{"compound": "HfTaWMo", "space_group": "Cmm2", "method": "r²SCAN", "volume per atom [Å3/atom]": 17.4}
{"compound": "Ta2CrIr", "space_group": "P4/mmm", "method": "HSEsol", "volume per atom [Å3/atom]": 14.9}
{"compound": "TiSiC₂", "space_group": "P4̄m2", "system": "-0.5% axial strain in the [110] direction", "method": "PET-MAD-S 1.6 (machine-learned potential)", "volume per atom [Å3/atom]": 11.7}
{"compound": "Mg2BiN3", "space_group": "Cmc21", "method": "PBEsol", "volume per atom [Å3/atom]": 14.4}
{"compound": "BaGeP₂", "space_group": "I4̄2d", "method": "SevenNet-0 (machine-learned potential)", "volume per atom [Å3/atom]": 26.2}
{"compound": "BaPt₂Au₃", "space_group": "Cmmm", "method": "r²SCAN+D3(BJ)-ATM", "volume per atom [Å3/atom]": 20.7}
{"compound": "Li₂O (lithia)", "space_group": "P4₂/mnm", "method": "N12", "volume per atom [Å3/atom]": 9.3, "expt.": "Li2O (Fm-3m): volume = 8.18 Å³/atom (diffraction)"}
{"compound": "In₄Ga₂As₃Sb₃", "space_group": "P3m1", "system": "-1% axial strain in the [11̄00] direction", "method": "PET-OMat-S (machine-learned potential)", "volume per atom [Å3/atom]": 31.0}
{"compound": "InGa₂AlP₄", "space_group": "P4̄2m", "method": "HSE06", "volume per atom [Å3/atom]": 21.7}
{"compound": "InAl₂BAs₄", "space_group": "R3m", "method": "LDA", "volume per atom [Å3/atom]": 21.3}
{"compound": "HfZrTa₂Si₂", "space_group": "I4mm", "method": "PET-OMAD-S (machine-learned potential)", "volume per atom [Å3/atom]": 17.6}
{"compound": "ReCrB₂", "space_group": "Amm2", "method": "AM05", "volume per atom [Å3/atom]": 9.0}